DFT results

When Mg3ZnSi2O8 (space group R-3m) (+1.6% isotropic strain within the (0001) plane) is calculated with GGA-PBE (remark: doubtful), the harmonic mean of the directional hole effective masses is 1.447 m_0.

We ran optB86b-vdW on Mg5Cd2O7 (space group C2/m) and found that its effective mass of electrons is 0.29 m_0.

When Cd5HgS5Se (space group P3m1) is calculated with Stillinger-Weber (force field), the GH is 36.40 GPa, the VRH-averaged elastic modulus E is 91.06 GPa, the C11 is 111.7 GPa, the C12 is 37.31 GPa, the C13 is 33.36 GPa and the C33 is 116.5 GPa.

We ran GLLB-SC on HfZr3O8 (space group I-42m) and found that its calculated Eg (direct) is 7.349 eV.

When a sheet of MoSSe (+1% biaxial strain in its plane) is calculated with r²SCAN, the energy difference ΔE with respect to the unstrained lattice is 2.653 meV/atom and the mean normal membrane stress (tension positive) is 1.523 N/m.

We ran GGA-PBE on NaSr4Fe10P10 (space group I4/m) and found that its maximum spin magnetic moment on a single atom is 0.000 μ_B.

We ran GGA-PBE on ScCu2InO4 (space group P-3m1) and found that its volume is 13.6 Å^3/atom.

When HfTi2SiO8 (space group Pm) (uniaxial strain ∥ [010]: +1.5%) is calculated with MACE-MPA-0+D3(BJ) (machine-learned potential), the energy difference ΔE with respect to the unstrained lattice is 2.268 meV/atom and the tension-positive uniaxial stress is 4.688 GPa.

When HgCd3S3Se (space group P3m1) is calculated with PET-OMat-S (machine-learned potential), the frequency of the lowest Γ-point optical mode (negative values denote imaginary frequencies) is 26.16 cm^-1.

When MoAg (space group Cmmm) is calculated with RPBE, the electronic DOS in a window of about ±0.2 eV centered on the Fermi energy is 0.714 states/eV per atom and the average Fermi velocity is 5.483 10⁵ m/s.

We ran PET-OMat-S (machine-learned potential) on CoCuSn2 (space group P-6m2) and found that its C44 is 53.51 GPa.

We ran GGA-PBEsol on Ce3In (space group Pm-3m) and found that its volume is 25.9 Å^3/atom.

We ran rev-vdW-DF2 on Ba2SnTiO6 (space group P4/mmm) and found that its calculated band-gap energy is 1.81 eV.

When InGa2As3 (space group Imm2) is calculated with GGA-PBEsol, the frequency of the lowest Γ-point optical mode (negative values denote imaginary frequencies) is 58.09 cm^-1.

We ran GGA-PBEsol on In2TeSe (space group P4/mmm) (remark: doubtful: the k-mesh, or the interpolation on it, may be too coarse) and found that its electronic DOS in a window of about ±0.2 eV centered on the Fermi energy is 0.495 states/eV per atom and its average Fermi velocity is 7.043 10⁵ m/s.

When Pt3Cd3In2 (space group Pmm2) is calculated with GGA-PBEsol, the electronic DOS in a window of about ±0.2 eV centered on the Fermi energy is 0.349 states/eV per atom.

When PbGeCTe (space group P3m1) is calculated with rev-vdW-DF2, the formation energy per atom is 0.34 eV/atom.

When GeSi3O8 (space group R3m) is calculated with GGA-PBE, the effective mass of electrons is 0.57 m_0.

We ran GGA-PBEsol on MgCoO2 (space group Pmn2_1) (remark: not the ground state) and found that its net magnetization is 0.75 Bohr magnetons per atom.

When Ba2PbHfO6 (space group P4/mmm) is calculated with MACE-MPA-0 (machine-learned potential), the formation energy per atom is -2.68 eV/atom.

We ran PBE+D3(BJ) on PbTiCSn (space group Pmm2) and found that its frequency of the lowest Γ-point optical mode (negative values denote imaginary frequencies) is -37.33 cm^-1.

When hexagonal close-packed iridium (+1% isotropic strain within the (0001) plane) is calculated with r²SCAN (remark: without LO-TO splitting), the highest optical phonon frequency at Γ is 200 cm^-1.

In the lab, unstrained Pb2SiSe4 (P21/c) shows a volume of 27.97 Å³/atom (diffraction). We ran PET-OMAD-S (machine-learned potential) on Pb2SiSe4 (space group P2_1/c) (+0.75% isotropic strain within the (001) plane) and found that its volume is 28.0 Å^3/atom.

We ran LDA on AlAs (space group Cmcm) and found that its electronic DOS in a window of about ±0.4 eV centered on the Fermi energy is 0.363 states/eV per atom.